[r2SCAN+D3(BJ)-ATM] ordered ZrS0.5SeTe0.5 [Cm, monoclinic], -1.5% uniaxial strain along [010], other dimensions held: D(E) averaged from about 0.2 eV below to about 0.2 eV above E_F = 0.078 states/eV per atom, E_strained − E_unstrained = 2.116 meV atom⁻¹, uniaxial stress (tension positive) = -1.578 GPa
[WC] ScCu5 [F-43m, cubic] (remark: doubtful: it includes the strain energy of another functional's geometry): E_form = -0.2 eV per atom
[PET-OMat-S (machine-learned potential)] Sc6Ir3Ni2Pd [Cmmm, orthorhombic]: G_VRH = 54.09 GPa, VRH Young's modulus = 142.3 GPa, highest zone-center phonon frequency of the computed cell = 309.9 1/cm, energy relative to the composition-weighted average of Sc2IrPd and Sc2IrNi in their P4/mmm forms = 7.309 meV atom⁻¹, Poisson's ratio ν_H in the Hill approximation = 0.315, longitudinal wave velocity of the polycrystalline aggregate = 4.766 km s⁻¹
[r2SCAN meta-GGA] stannite Cu2HgGeS4 [I-42m, tetragonal], -1.5% uniaxial strain along [110]: lowest Γ-point phonon frequency excluding acoustic modes (imaginary reported as negative) = 43.38 1/cm
[DFT (PBEsol)] Si3C [P-3m1, trigonal], +2% uniaxial strain along [11-20] (remark: without LO-TO splitting): maximum zone-center phonon frequency (no LO-TO splitting) = 733 1/cm
[PET-OMAD-S (machine-learned potential)] ZrMg2Ga [I4/mmm]: G_VRH = 17.54 GPa, VRH Young's modulus = 47.89 GPa, elastic stiffness constant C11 = 89.52 GPa, elastic stiffness constant C12 = 88.90 GPa, elastic stiffness constant C13 = 26.63 GPa, elastic stiffness constant C33 = 86.25 GPa
[HSE06 hybrid DFT] KMgZnBO3Br2 [R3, rhombohedral]: E_form = -2.2 eV per atom
[HSE06 hybrid DFT] SrPdIn [C2/m, monoclinic]: calculated bandgap = 0.0 eV
[SevenNet-l3i5 (machine-learned potential)] BaMg2S3 [Immm, orthorhombic]: G_VRH = 28.96 GPa, VRH Young's modulus = 73.46 GPa, Poisson's ratio ν_H in the Hill approximation = 0.268, longitudinal wave velocity of the polycrystalline aggregate = 5.238 km s⁻¹, polycrystalline transverse sound velocity = 2.947 km s⁻¹, θ_D^el = 341.2 K
[r2SCAN meta-GGA] CsRbAgCl7 [I-4m2, tetragonal] (remark: doubtful): hole effective mass (harmonic mean over directions) = 0.991 mₑ
[rSCAN] Ca4IrRhAg2N2 [I4/mmm] (remark: doubtful: it includes the strain energy of another functional's geometry): energy relative to the composition-weighted average of Ca2RhAgN and Ca2IrAgN in their P4/mmm forms = -2.640 meV atom⁻¹
[HISS] In3GaSe4 [R3m], +3% biaxial strain in the (0001) plane, other dimensions held: calculated bandgap = 1.0 eV
[r2SCAN meta-GGA] CuMoO4-III, -3% biaxial strain in the (010) plane (remark: not the ground state; doubtful: two programs disagree under PBEsol): lattice parameter a = 4.604 Å [observed: CuMoO4 (P-1): a = 4.737, b = 4.872, c = 5.864 Å (crystal structure determination, on the paper's own axes)]
[DFT (PBEsol)] SrPb2Te3 [P-3m1] (remark: doubtful): ε_s = 45
[DFT (PBEsol)] Nb8CuAg3 [I4mm]: bulk modulus B = 172 GPa
[DFT (PBEsol)] Au4Ag [I4/mmm, tetragonal]: ρλ figure of merit for c-axis transport = 10.29 10⁻¹⁶ Ω m²